Calculated properties

At the r2SCAN meta-GGA level, Ni3Rh2AgGa4Bi in P4/nmm shows a magnetization M of 0.0 μB per atom.
According to r2SCAN meta-GGA, Ba3TiO5 in P4/mmm has a modulus of rigidity (G) of 54 GPa and an E of 138 GPa.
According to r2SCAN meta-GGA, Nb2FeAl3 in P63/mmc has a mean atomic volume of 15 Å³ per atom.
According to HSE06 hybrid DFT, monoclinic Sr2CaWO6 has a calculated E_gap of 4.7 eV. When Sr2CaWO6 (P21/c) is measured, the band gap is 3.51 eV (double perovskite, powder, optical gap quoted from earlier work).
At the r2SCAN meta-GGA level, Ag9Sb8O24 in Pm shows a theoretical density of 7.01 g/cm^3, an energy relative to competing phases of 22 meV per atom, a cohesive energy (E_coh) of 3.89 eV/atom and a Fermi-level density of states of 0.05 per eV per atom.
According to r2SCAN meta-GGA, LiSrCaMg2AlN4 in C2/m has a magnetization M of 0.0 μB per atom.
According to r²SCAN+U, Y11W12SbO48 in Cm has a modulus of rigidity (G) of 82 GPa and an E of 215 GPa.
According to HSEsol, ScGaO3 in Pnma has a calculated lowest direct bandgap of 6.44 eV, a theoretical density of 5.54 g/cm^3 and an energy relative to competing phases of 57 meV per atom.
According to HSE06 hybrid DFT, Ba2SrSc2WO9 in P-3m1 has a calculated E_gap of 3.8 eV.
At the r2SCAN meta-GGA level, the La2YScO6 (21-1) surface in P21/c shows an ionisation energy of 5.9 eV.
At the r2SCAN meta-GGA level, the LiCa7Mg16F48 (100) surface in P2 shows a surface energy σ of 0.6 J/m^2.
At the r2SCAN meta-GGA level, half-Heusler TiFeSb shows a calculated E_gap of 0.0 eV.
At the r2SCAN meta-GGA level, Cs3P7 in P41 shows a mean atomic volume of 35 Å³ per atom.
At the r²SCAN+U level, MgNiO2 in Pm shows a maximum local moment m_max of 1.66 μB, a Js of 0.00 T and a magnetic energy difference ΔE = E_other − EFM (lowest-energy other order) of -14 meV per magnetic atom.
According to r2SCAN meta-GGA, the Rh2CuGa4 (01-12) surface in R-3m has a WF of 4.5 eV.
At the r²SCANh level, PdTi5Si12O36 in C2 shows a formation enthalpy of -2.9 eV/atom.
According to r2SCAN meta-GGA, NaLi2NbSi4O12 in P2/c has a degree of flatness of the equilibrium particle shape of 1.53, a percentage of total facet area from the dominant form in the equilibrium morphology of 42 %, a mean surface energy of the equilibrium morphology of 0.85 J/m^2 and an energy of formation of a 5 nm nanocrystal of -2.739 eV/atom.
According to HSE06 hybrid DFT, Mg3IrO6 in Ia-3 has a calculated lowest direct bandgap of 1.94 eV.
According to r2SCAN meta-GGA, BaZn2(AsO4)2 in C2/c has a magnetization M of 0.0 μB per atom.
At the r²SCAN+rVV10 level, the (0001) surface of Ir2Be in P-3m1 shows a surface energy σ of 1.8 J/m^2.
According to r2SCAN meta-GGA, Hf4Co2N in Fd-3m has a magnetization M of 0.0 μB per atom.
According to r2SCAN meta-GGA, Ag6Re2O8TeSe in P21 has a calculated E_gap of 1.3 eV.
At the a search for hops corrected in HSE06 (with a learned potential, which alone relaxed some or all structures) level, Li4UO5 in I4/m (ion: H, by: interstitial, directions: 3) shows a 3D migration barrier of interstitial H (HSE06) of 0.44 eV.
According to r2SCAN meta-GGA, Sr3AlHfTaO9 in P3m1 has a compression modulus of 179 GPa.
According to r2SCAN meta-GGA, Bi15NiTi15SbO56 in C2 has a calculated E_gap of 0.9 eV.
At the r2SCAN meta-GGA level, K2Ra2BaO4 in Cm shows a formation enthalpy of -2.1 eV/atom.
At the HSE06 hybrid DFT level, RbNaDy2O4 in R-3m (remark: 4f levels left out) shows a calculated lowest direct bandgap of 5.50 eV and a calculated energy gap including spin-orbit interaction of 5.32 eV.
According to r2SCAN meta-GGA, Ni4Al7Se2 in R-3m has a mean atomic volume of 16 Å³ per atom.
At the the study of a defect (r²SCAN, against HSE06's band edges) level, Ni at the Cu position in RbLiCuAlSnS5 in P2221 shows a formation energy of the defect with the Fermi level at mid-gap, under growth conditions that favour it of 0.64 eV.
According to r2SCAN meta-GGA, Fe12Rh16Ga3 in Fm-3m has a magnetization M of 1.7 μB per atom.
According to r²SCAN+U, Y18FeMo5O36 in P-3 (remark: the magnetic order is undecided) has a maximum local moment m_max of 4.03 μB, a Js of 0.06 T and a magnetic energy difference ΔE = E_other − EFM (lowest-energy other order) of -3 meV per magnetic atom.
At the r²SCAN+rVV10 level, ZnPdF6 in R-3 shows a formation enthalpy of -1.9 eV/atom.